crystal	space group	theory	result	observed
InCuCoTi	No. 216	DFT-r2SCAN	ratio of absorption cross-section to particle volume for a small sphere suspended in water at wavelengths of 400 to 700 nm 14 μm²/μm³; ratio of absorption cross-section to particle volume for a small sphere suspended in water at wavelengths of 700 to 1350 nm 5.7 μm²/μm³	-
demicheleite-(Cl) (BiSCl)	Pnma	GW (G0W0@r2SCAN)	calculated minimum direct band gap 2.91 eV; renormalisation factor Z at the valence-band maximum 0.76; QP renormalization factor Z_CBM 0.80; calculated SOC-corrected band gap 2.18 eV; calculated smallest same-k valence-to-conduction gap with SOC 2.26 eV	band gap 1.89 eV (SbSI type), band gap 1.9 eV (powder)
YCaNaH6	No. 174	DFT-HSE06	calculated Eg 4.18 eV	-
InAu5Ge	No. 123	DFT-r2SCAN	interband ε2 averaged over 800–2500 nm 27	-
RhCd2Na3O6	No. 12	DFT-r2SCAN	largest sphere-integrated spin magnetisation 0.91 μ_B	-
Ni2Sc2Ge	No. 71	DFT-r2SCAN	Ni quadrupolar coupling constant CQ (absolute value) 21.1 MHz; frequency of the uppermost Ni NQR line 10.6 MHz; Vzz(Ge) 5.55 ×10²¹ V/m²; EFG asymmetry parameter η at the Ge site 0.79; Ge quadrupolar coupling constant CQ (absolute value) 26.3 MHz; frequency of the uppermost Ge NQR line 4.15 MHz	-
Rb2Au3	Immm	DFT-r2SCAN	R at λ = 450 nm 43 %; R at λ = 550 nm 42 %; R at λ = 633 nm 36 %; R at λ = 650 nm 36 %	-
AgZnIn4	P4/mmm	DFT-r2SCAN	unscreened Drude plasma energy 7.46 eV; minimum unscreened plasma energy over polarizations 7.13 eV; energy of the lowest plasmon mode 10.81 eV; plasmonic quality factor −ε1/ε2 at 633 nm 1.8; solar-weighted absorptance of an optically thick sample 18 %; visible light transmittance of a 10 nm film 17 %	-
ordered Rb0.8Na0.2I	No. 166	r2SCAN+rVV10	average electron effective mass 0.34 m0	-
ZnRu5Y6	No. 65	DFT-r2SCAN	unscreened Drude plasma energy 4.13 eV; minimum unscreened plasma energy over polarizations 3.91 eV; energy of the lowest plasmon mode 11.37 eV; plasmonic quality factor −ε1/ε2 at 633 nm 0.33; solar-weighted absorptance of an optically thick sample 40 %; visible light transmittance of a 10 nm film 36 %	-
InBi2O6	No. 150	DFT-r2SCAN	6s-projected local density of states at the Fermi level per eV per bismuth atom 0.22; 6p-projected local density of states at the Fermi level per eV per bismuth atom 0.029; 5s-projected local density of states at the Fermi level per eV per indium atom 0.008; 5p-projected local density of states at the Fermi level per eV per indium atom 0.018; 2p-projected local density of states at the Fermi level per eV per oxygen atom 0.19	-
PbBAsO5	No. 144	DFT-r2SCAN	elastic stiffness constant C15 1.4 GPa	-
Ir3MgSr2As4	No. 115	DFT-r2SCAN	atomic volume 19.6 Å³/atom	-
PbAgAc	No. 186	DFT-HSE06	calculated Eg 0.00 eV	-
Ba3Au2In	P4/mmm	DFT-r2SCAN	ρ × λ (worst axis) 31.3 ×10⁻¹⁶ Ω m²	-
AgCa2Ge	No. 225	DFT-r2SCAN	imaginary part of the dielectric constant due to interband transitions at 3 eV 9.0; imaginary part of the dielectric constant due to interband transitions at 5 eV 3.9	-
Hf3Ru3GeAs2	P-62m	DFT-r2SCAN	Vzz(Hf) -12.1 ×10²¹ V/m²; EFG asymmetry parameter η at the Hf site 0.28; Hf quadrupolar coupling constant CQ (absolute value) 989 MHz; frequency of the uppermost Hf NQR line 210 MHz; Vzz(Ru) -4.87 ×10²¹ V/m²; EFG asymmetry parameter η at the Ru site 0.16	-
InPtPdSr	No. 160	DFT-r2SCAN	Re(ε) at 633 nm -5.8; imaginary permittivity ε″ at 633 nm 7.7	-
Ga2MnTeO8	No. 65	r2SCAN+U	Ga quadrupolar coupling constant CQ (absolute value) 29.9 MHz; frequency of the uppermost Ga NQR line 15.2 MHz; Vzz(Te) 4.34 ×10²¹ V/m²; EFG asymmetry parameter η at the Te site 0.29	-
Cu4CaAs2	No. 166	DFT-r2SCAN	shear elastic modulus 22.0 GPa; E-modulus 61.0 GPa; negative ratio of transverse to axial strain 0.39; ρ 6.65 g/cc; bulk modulus B 88.3 GPa; A^U 41	-
Pt2ScLa2	No. 127	DFT-r2SCAN	n(Pt 5d) per atom summed over filled states 9.0; EF-referenced center of mass of the occupied Pt 5d partial DOS -3.59 eV	-
InRh5La2Si2	No. 127	DFT-r2SCAN	average QTAIM charge of La 1.48 e; average QTAIM charge of Rh -0.86 e; average QTAIM charge of In 0.29 e; average QTAIM charge of Si 0.53 e	-
C13H13N3OS	No. 4	r2SCAN+rVV10	formation energy -0.08 eV/atom	-
Au3Ag2La4	No. 12	DFT-r2SCAN	DOS at EF with SOC 0.80 per eV per atom	-
Nb3Ta2Hf	No. 123	DFT-r2SCAN	Vzz(Hf) -5.65 ×10²¹ V/m²; EFG asymmetry parameter η at the Hf site 0.00; Hf quadrupolar coupling constant CQ (absolute value) 460 MHz; frequency of the uppermost Hf NQR line 98.7 MHz; Vzz(Ta) 3.72 ×10²¹ V/m²; EFG asymmetry parameter η at the Ta site 0.00	-
C6H4N2Se	P21/c	r2SCAN+rVV10	formation energy 0.18 eV/atom	-
Ba2InF8	C2/m	DFT-r2SCAN	formation energy -3.26 eV/atom	-
URa2S6	No. 137	r2SCAN+rVV10 shifted to the HSE06 gap	n(E ⊥ c) at 589 nm 2.58; nc(589 nm) 2.33	-
WVCrO6	No. 163	r2SCAN+U shifted to the HSE06 gap	long-wavelength refractive index 2.40; clamped-ion dielectric permittivity ε(∞) 5.76; n at 589 nm 2.56; long-wavelength refractive-index anisotropy 0.108; optical anisotropy Δn (589 nm) 0.100; threshold energy for direct absorption of 1 per micrometer 2.29 eV	-
EuRb2Br5	No. 62	r2SCAN+rVV10	on-site magnetic moment m_Eu 6.31 μ_B	-
RhGaCoO4	No. 91	r2SCAN+U	largest sphere-integrated spin magnetisation 2.51 μ_B; mean spin-splitting energy over the uppermost 1 eV of the occupied bands 0.019 eV; avg. spin splitting (CBM to CBM + 1 eV) 0.028 eV; altermagnetic stabilisation energy, min E_other − min EAM 0.0 meV per magnetic atom	-
ThNaRbSe3	No. 11	r2SCAN+rVV10	Vzz(Rb) -4.59 ×10²¹ V/m²; EFG asymmetry parameter η at the Rb site 0.26; Rb quadrupolar coupling constant CQ (absolute value) 14.8 MHz; frequency of the uppermost Rb NQR line 7.49 MHz; Vzz(Na) 0.28 ×10²¹ V/m²; EFG asymmetry parameter η at the Na site 1	-